| Compound | Symmetry | Case | Functional | Remark | Result | measured |
|---|---|---|---|---|---|---|
| Pb5SnSe6 | P-3m1 | +3% biaxial strain in the (11-20) plane | HSE06 | - | calculated VBM–CBM gap 0.43 eV | - |
| ScAu4As2 | P42/mnm | - | MACE-MPA-0 (machine-learned potential) | - | minimum optical phonon frequency ω_min at the Γ point (imaginary modes negative) -99.78 cm⁻¹ | - |
| MgPbSnSe3 | P3m1 | keeping the MgPbSnS3 lattice | PBEsol | - | elastic constant C33 120.7 GPa; elastic constant C44 64.91 GPa; ν_H 0.332; v_L (polycrystal) 4.364 km/s; transverse sound velocity v_t of the polycrystalline aggregate 2.188 km/s; Debye temperature from elastic constants 259.3 K | - |
| NaCNS | Pbcm | - | LDA | - | cell volume per atom 16.0 Å³/atom | NaCNS (Pnma): volume = 19.36 Å³/atom (diffraction) |
| Pb4Ge3Sn | Cmm2 | - | r²SCAN | - | mean density of states in a window of roughly ±0.2 eV centred on E_F 0.234 states/eV per atom | - |
| LaAgO | P4/nmm | - | HSEsol | - | calculated VBM–CBM gap 0.00 eV | - |
| Y2Hf2Ir3 | R-3m | - | SevenNet-0 (machine-learned potential) | doubtful: it relaxed to a cell whose proportions differ from the given one's by over 8% | G_VRH 24.38 GPa; aggregate Young's modulus Y (VRH) 66.35 GPa; elastic constant C11 118.9 GPa; elastic constant C12 78.98 GPa; elastic constant C13 60.98 GPa; elastic constant C33 90.82 GPa | - |
| ZnGa2Se4 | Fd-3m | -4.5% [110] uniaxial strain | r2SCAN0 | - | calculated VBM–CBM gap 1.95 eV | unstrained ZnGa2Se4 (phase not stated): band gap = 2.2 eV (298 K, approximate value) |
| AsO2 | Pmna | under 3 GPa pressure | r2SCAN+D3(BJ) | - | a-axis length 5.939 Å; length of lattice vector b 4.867 Å; c lattice constant 5.154 Å; density 4.766 g/cc; average nearest-neighbor distance 1.781 Å; smallest first-neighbour distance of arsenic 1.774 Å | - |
| CdSbS2Cl | C2/m | - | SOGGA | - | electron band mass 0.36 m₀ | - |
| HgZn3S4 | P3m1 | under biaxial strain of -1% in the (0001) plane | r²SCAN | - | electron band mass 0.17 m₀ | - |
| K2MnSe2 | Ibam | - | HSE06 | not the ground state | cell volume per atom 31.2 Å³/atom | volume = 30.44 Å³/atom (diffraction) |
| In3AlAs2Sb2 | P-4m2 | +3.6% [100] uniaxial strain | SCAN | - | calculated VBM–CBM gap 0.00 eV | - |
| C6H15N3O7 | P2_1 | under 1.5 GPa pressure | HSE06+D3(BJ) | - | calculated VBM–CBM gap 5.82 eV | - |
| TaSn2S6 | R-3 | keeping the VSn2S6 lattice | r2SCAN+rVV10+SOC | - | mean density of states in a window of roughly ±0.2 eV centred on E_F 0.207 states/eV per atom | - |
| SrCaHf2O6 | I-42m | - | r2SCAN+rVV10 | - | hole effective mass m_h* harmonically averaged over directions 1.088 m₀ | - |
| SnPb2STe2 | C2/c | - | HSE06 | - | cell volume per atom 31.0 Å³/atom | - |
| Rb2KAs | P63/mmc | - | r2SCAN-L | doubtful: the gap is so narrow that the bands may be crossed or inverted | calculated VBM–CBM gap 0.14 eV | - |
| WNb3S4Se2Te2 | P3m1 | - | TASK | - | mean density of states in a window of roughly ±0.4 eV centred on E_F 0.588 states/eV per atom | - |
| Pb2HfTiO6 | P4/mmm | - | SevenNet-0+D3(BJ) (machine-learned potential) | without LO-TO splitting | highest-frequency Γ mode without LO–TO splitting 738 cm⁻¹ | - |
| zircon-type YbVO4 | - | - | HLE17 | doubtful | hole effective mass m_h* harmonically averaged over directions 4.882 m₀ | - |
| Ti5Pt | Cmmm | - | PET-MAD-S 1.6 (machine-learned potential) | without LO-TO splitting | highest-frequency Γ mode without LO–TO splitting 258 cm⁻¹ | - |
| MnCu3Zn4 | P4/mmm | under biaxial strain of -0.75% in the (100) plane | MS1 | - | mean density of states in a window of roughly ±0.2 eV centred on E_F 0.317 states/eV per atom; near-E_F spin polarization -23.16 %; maximum site-projected spin moment 2.926 μB | - |
| Mn3Co3Ni2 | Immm | under biaxial strain of +1% in the (100) plane | PBEsol | - | magnetic moment 1.59 μB/atom | - |